DFT results

Compound	Space group	Case	Theory	Remark	Result	experiment
hafnium zirconium sulfide Hf3ZrS8	P-3m1	-	rVV10	without LO-TO splitting	highest optical phonon frequency at Γ 335 1/cm	-
molybdenum rhenium sulfide MoReS4	-	isolated sheet, -1.5% equibiaxial in-plane strain	r²SCAN+SOC	-	vacuum work function 4.56 eV	-
lutetium gallium oxide LuGa3O6	Cm	-	PBE	-	V/N 12.7 Å³ per atom	-
Li2H2OS	Pm	-	PBEsol	-	average distance from the Li site to the atoms in its nearest-neighbour shell 2.508 angstrom	-
tantalum nitride TaN	P6_3mc	-	PBEsol	-	near-Fermi-level density of states (DOS, window half-width ≈ 0.2 eV) 0.215 states/eV per atom	-
TiO2	P21/c	on the lattice of HfO2	HSE06+D3(BJ)-ATM	-	calculated lowest direct band-gap energy E_dir 4.034 eV	unstrained TiO2 (anatase, I41/amd): smallest direct gap = 3.98 eV (experiment quoted from earlier work)
GeO4Zr	P-4m2	-	LDA	-	calculated VBM–CBM gap 1.15 eV	-
intermetallic FeCoPdAu	Pmmm	lattice parameters set to FeCoPdNi values	BLYP	-	calculated VBM–CBM gap 0.00 eV	-
scheelite LaNbO4	-	applied [110]–[001] shear of +4.5%	PBE	-	average nearest-neighbor distance 1.975 angstrom; smallest first-neighbour distance of niobium 1.872 angstrom; largest Nb–ligand distance in the first coordination shell 1.878 angstrom	-
scandium aluminum nitride ScAlN2	R-3m	-	r2SCAN	-	m_e* 0.39 m_e	-
zirconium titanium platinum silicide Zr2TiPtSi4	Pm	-	optB88-vdW	doubtful: the average over energy may be far from the value at the Fermi level itself, and can even change the other way	near-Fermi-level density of states (DOS, window half-width ≈ 0.2 eV) 0.459 states/eV per atom	-
calcium gallium nitride CaGaN	P4/nmm	-	LDA	-	near-Fermi-level density of states (DOS, window half-width ≈ 0.2 eV) 0.142 states/eV per atom	-
wurtzite AlSb	-	(11-20) biaxial strain, ε = +1.2%	PBE	-	calculated VBM–CBM gap 0.90 eV	unstrained AlSb (F-43m): band gap = 1.6 eV
Fe4O3S3	R32	-	PET-OMat-S (machine-learned potential)	not the ground state	V/N 14.5 Å³ per atom	-
InNbO2Te2	P2_1	-2% axial strain in the [001] direction	PET-OMat-S (machine-learned potential)	-	V/N 22.6 Å³ per atom	-
tungsten rhenium selenide WReSe4	-	isolated sheet	PBEsol	-	vacuum work function 4.70 eV	-
ZrTi2Si2Ge	Cmmm	at 10 GPa	PBE	-	V/N 15.1 Å³ per atom	-
orthorhombic FeS2	-	+1.6% axial strain in the [001] direction	GW (G0W0@PBE)	-	calculated VBM–CBM gap 0.62 eV	-
intermetallic Ni3Sn2Bi2	C2/m	-	LAK	doubtful: it includes the strain energy of another functional's geometry	E_form 0.19 eV/atom	-
4H-CSi	-	-3.6% (0001) biaxial strain, out-of-plane dimension fixed	PBEsol	-	ε(0) 10.3	unstrained CSi (4H, P63mc): static permittivity = 10.2
mercury zinc sulfide HgZnS2	P3m1	-	PBE	-	lowest Γ-point phonon frequency excluding acoustic modes (imaginary reported as negative) 38.45 1/cm	-
C3PbSi2	P3m1	at a pressure of 6 GPa	PBEsol+D3	without LO-TO splitting	highest optical phonon frequency at Γ 914 1/cm	-
GeSi2Sn	Pmm2	-	PET-MAD-S 1.6 (machine-learned potential)	-	lowest Γ-point phonon frequency excluding acoustic modes (imaginary reported as negative) 89.30 1/cm	-
lithium copper hydride LiCuH2	R-3m	R-3m starting geometry	optB88-vdW	-	calculated VBM–CBM gap 0.60 eV	-
Nb2W2Mo3	R3m	at 20 GPa	PBEsol	-	relative volume change -7.055 %	-
Ag3Ca3PSb2	P-6	lattice parameters set to Ca3Ag3PAs2 values	PBEsol	-	average nearest-neighbor distance 2.726 angstrom; average distance from the Sb site to its 9 nearest neighbors 2.898 angstrom	-
AlGaPSb	Pmm2	-	LDA	-	lowest Γ-point phonon frequency excluding acoustic modes (imaginary reported as negative) 72.90 1/cm	-
tungsten sulfide WS3	P4/nmm	-	rev-vdW-DF2	-	lowest Γ-point phonon frequency excluding acoustic modes (imaginary reported as negative) -144.4 1/cm	-
zinc cadmium tin oxide Zn2Cd3Sn3O8	C2	-	PBE+D3	-	orientationally averaged effective hole mass (harmonic average) 0.817 m_e	-
SSe3TaW	P3m1	(11-20) biaxial strain, ε = -3.6%	r²SCAN+rVV10	-	near-Fermi-level density of states (DOS, window half-width ≈ 0.2 eV) 0.392 states/eV per atom	-
CdI2-type I2Mg	-	+2% (0001) biaxial strain, out-of-plane dimension fixed	PBE+D3(BJ)	-	orientationally averaged effective hole mass (harmonic average) 0.638 m_e; energy difference ΔE with respect to the unstrained lattice 4.887 meV/atom; average in-plane stress (tensile positive) 1.147 GPa	-
iron cobalt boride FeCoB2	I-4m2	(001) biaxial strain, ε = -0.75%	LDA	-	near-Fermi-level density of states (DOS, window half-width ≈ 0.2 eV) 0.612 states/eV per atom; spin polarization P close to the Fermi level -43.43 %; largest on-site spin moment 1.444 μB	-